DFT results

We ran GW (G₀W₀@LDA) on SnGeO4 [Cmmm] and found that its calculated smallest direct gap is 2.296 eV.
When monoclinic NaCrO2 [C2/m, monoclinic] (+1.5% [001] uniaxial strain) is calculated with r2SCAN, the hole mass (harmonic mean over directions) is 2.495 m_e and the largest spin moment on one atom is 2.815 μB.
When fcc Au is calculated with WC, the bulk modulus is 175 GPa. Experiment gives it a bulk modulus of 167 GPa (fcc, ultrasonic).
We ran r2SCAN on an atomically thin sheet of CdI2 (-2% equibiaxial in-plane strain) and found that its electron affinity is 3.70 eV.